Calculated properties

Formula	Space group	System	Theory	Remark	Result	lab value
(110) tetragonal Pt5MoV4 surface	P4/mmm, #123	7.6 Å thick film	vdW-DF-C09	-	calculated electronic band gap 0.00 eV	-
trigonal niobium monosulfide (NbS)	P3m1, #156	Nb-site Na, on 1 of 18 sublattice sites	PBEsol	-	substitutional energy 0.33 eV	-
4H-CrBaO3	-	-	HSE06	not the ground state	D(E) averaged from about 0.4 eV below to about 0.4 eV above EF 0.032 states/eV per atom; spin polarisation in the vicinity of the Fermi level 99.78 %; largest atomic spin magnetic moment 1.814 μB	-
CaMg6VO8	P4/mmm	neutral Mg vacancy (site 1 of 3), 32-atom cell, from the pure elements	r²SCAN	doubtful: the run may have ended in a false, metastable or unconverged electronic or spin state	defect formation energy 5.08 eV	-
orthorhombic silver thioarsenate (Ag3AsS4)	Pmn21, #31	(100)-oriented surface, 11.6 Å thick film	HISS	-	calculated direct band gap 2.802 eV	-
FeNb2Te6	C2/m	-	HSE06	-	calculated electronic band gap 0.00 eV	-
Ta2InSe2S2	Cm	neutral Se-on-In antisite, 35-atom cell	HSE06	-	D(E) averaged from about 0.4 eV below to about 0.4 eV above EF 0.346 states/eV per atom	-
tetragonal Sn3AsTe2	I4/mmm, #139	-	MACE-MPA-0 (machine-learned potential)	-	Hill-averaged shear modulus GH 20.59 GPa; E_VRH 52.89 GPa; stiffness matrix element C11 73.62 GPa; stiffness matrix element C12 44.43 GPa; stiffness matrix element C13 17.57 GPa; stiffness matrix element C33 67.84 GPa	-
(10-10) trigonal Ir2LaMgGe2 surface	P-3m1, #164	11.2 Å thick film	PBEsol	doubtful	D(E) averaged from about 0.2 eV below to about 0.2 eV above EF 0.576 states/eV per atom	-
cubic Laves phase Co2Ti	-	Ti-site Ga, on 1 of 8 sublattice sites	LDA	-	D(E) averaged from about 0.4 eV below to about 0.4 eV above EF 1.417 states/eV per atom	-
rhombohedral Ta2NbV2C5	R3m, #160	neutral vanadium vacancy (site 1 of 2), 40-atom host supercell, chemical potentials taken from the elemental phases	PET-OMAD-S (machine-learned potential)	-	defect formation energy 4.98 eV	-
monoclinic PdSiS3	C2/m, #12	Pd-site Bi, on 1 of 6 sublattice sites	v2-sregTM	-	calculated widest band gap in the vicinity of the Fermi level 1.089 eV; calculated energy gap between occupied and unoccupied states 0.000 eV	-
(100) triclinic Al5Ag4 surface	P-1, #2	4.0 Å thick film	r²SCAN	-	surface energy 1.06 J m⁻²	-
tetragonal Sn4AuNi	P4/mmm, #123	-	r²SCAN	-	D(E) averaged from about 0.4 eV below to about 0.4 eV above EF 0.424 states/eV per atom; Hill-averaged shear modulus GH 13.01 GPa; E_VRH 37.09 GPa; stiffness matrix element C11 112.7 GPa; stiffness matrix element C12 76.22 GPa; stiffness matrix element C13 60.46 GPa	-
1T-niobium disulfide	-	S-site Si, 2.78% Si doping	rVV10	doubtful: the cells may differ in a second way, such as a distortion that only some of them made, so their differences needn't come from the stated change	D(E) averaged from about 0.4 eV below to about 0.4 eV above EF 0.509 states/eV per atom	-
ordered LaAs0.5Sb0.5	-	(110)-cut slab, approximately 9 Å thick, {100} in cubic notation, with yttrium replacing the outermost lanthanum	PBEsol	-	work function φ 4.17 eV	-
zincblende magnesium selenide	-	Mg-site Sn, on 1 of 27 sublattice sites	PET-OMat-S (machine-learned potential)	-	substitutional energy 2.49 eV	-
(110) tetragonal Zr2Hf3CN4 surface	I4/mmm, #139	9.1 Å thick film	HSE06	-	D(E) averaged from about 0.2 eV below to about 0.2 eV above EF 0.254 states/eV per atom	-
trigonal ordered PtS0.8SeTe0.2	P3m1, #156	neutral Se on the S site (site 2 of 4), 45-atom host supercell, chemical potentials taken from the elemental phases	r²SCAN	doubtful: it includes the strain energy of another functional's geometry	defect formation energy 0.01 eV	-
In5NP2As2	Cm	neutral In vacancy (site 3 of 5), 30-atom cell	r²SCAN	-	mean outward displacement of first-shell atoms from the defect site -0.734 Å; maximum host-atom displacement Δr_max 2.295 Å	-
La3YNi14	R3m	-	PBEsol	-	D(E) averaged from about 0.4 eV below to about 0.4 eV above EF 0.992 states/eV per atom; spin polarisation in the vicinity of the Fermi level -15.12 %; largest atomic spin magnetic moment 0.276 μB; energy relative to the composition-weighted average of Y2Ni7 and La2Ni7 in their R-3m forms 6.050 meV/atom	-
triclinic InSeO3F	P-1, #2	-	SevenNet-l3i5 (machine-learned potential)	-	bulk elastic modulus 33 GPa	-
wurtzite-stannite CdCu2SiS4	-	Cd-site Ta, on 1 of 4 sublattice sites	evGW0@r²SCAN	-	calculated widest band gap in the vicinity of the Fermi level 0.763 eV; calculated energy gap between occupied and unoccupied states 0.562 eV	undoped CdCu2SiS4 (Pmn21): optical gap = 2.52 eV (at an unstated temperature, by diffuse reflectance spectroscopy)
(010) monoclinic NaPSe3 surface	C2/m, #12	7.7 Å thick film	HSE06	-	electron affinity (EA) 2.98 eV	-